Compound & Space group & System & Method & Calculated band gap [eV] & experimental value \\
\hline
Mn3S2Te & P63mc, No. 186 & - & hybrid DFT (HSE06) & 1.09 & - \\
layered perovskite Sr2MoO4 & I4/mmm & - & TPSS & 0.00 & band gap 0 eV (a metal, no gap) \\
SnIn2PbO6 & R-3, No. 148 & under 1.5 GPa pressure & DFT (r2SCAN) & 2.29 & - \\
AlCuTi4 & P4/mmm, No. 123 & - & revTPSS & 0.00 & - \\
In3Mn2 & P4/m, No. 83 & using the Ti2In3 cell parameters & HISS & 0.00 & - \\
CdMgCa2Sr2P4 & Cm, No. 8 & +2% [100] uniaxial strain & hybrid DFT (HSE06) & 1.83 & - \\
Ta6PdSn & P3 & - & HSEsol & 0.00 & - \\
Al3Mo2 & I4/mmm, No. 139 & using the Fe2Al3 cell parameters & rev-vdW-DF2 & 0.00 & - \\